First-principles data

| formula | space group | system | functional | computed direct gap Eg,dir [eV] | experimental value |
|---|---|---|---|---|---|
| InAl2AsSb2 | I-4m2 | (100) surface, 8.6 Å film | HSE06@PBE | 1.322 | - |
| Al5P3As2 | R3m | - | HSE06 hybrid DFT | 3.054 | - |
| Sb4Se3Te3 | Pm | sheet, 2 layers | HSE06@PBE | 0.669 | - |
| CuInSeS | No. 9 | - | HSEsol | 0.943 | CuInSeS (alloy, I-42d): band gap = 1.2 eV |